1. SrAlGa5 (P4mm): r2SCAN-L density of electronic states g(E) within roughly 0.4 eV on either side of the Fermi level 0.297 states/eV per atom
2. SrCaZn2Si2(11-20) (#164), 8.4 Å film: HISS E_vac − E_VBM 3.8 eV
3. Sc6PtTe2 (P-62m), (10-10) surface, 20.1 Å film: r2SCAN+SOC (remark: doubtful: it includes the strain energy of another functional's geometry) surface energy per unit area 0.8 J m⁻²
4. Hf2TiNbN4 (#119), neutral Hf vacancy (V_{Hf}) (site 2 of 2), 32-atom cell, from the pure elements: r2SCAN meta-GGA (remark: doubtful) defect formation enthalpy ΔHf 2.2 eV
5. Ga6Ge5 (#167), neutral Ge on the Ga site (Ge_{Ga}), 44-atom cell, Ga-rich: HSE06 hybrid DFT (remark: doubtful: it includes the strain energy of another functional's geometry) defect formation enthalpy ΔHf 0.7 eV
6. Na2BSO4F3 (#2), substitutional Mg on the Na site (Mg_{Na}) (next to 3 F and 3 O), 1 in 8: DFT-LDA computed largest spacing between adjacent energy levels near the Fermi level 5.238 eV, computed E_LUMO − E_HOMO 0.000 eV
7. Cr5Al(100) (#65), 8.2 Å film: PBEsol+DMFT largest paramagnetic-state d-shell local moment at long times 1.130 μB, largest instantaneous d-shell magnetic moment 2.437 μB, quasiparticle mass enhancement 1.691
8. Nb2O5 (#2): r2SCAN meta-GGA mean atomic volume 14 Å^3/atom; vs experiment: Nb2O5 (C2/c): volume 11.91 Å³/atom (diffraction)
9. HfTiZrS3Se3 (#146): TASK electron band mass 0.72 m_e
10. BaSrZn2SiSn (P3m1), (11-20) surface, 4.4 Å film: r2SCAN meta-GGA surface energy per unit area 0.7 J m⁻²
11. InGeTe3 (#162): HISS computed band gap Eg 1.2 eV
12. Pb3Sn3SeTe5(110) (#10), 7.7 Å film: DFT-LDA electron affinity χ 4.4 eV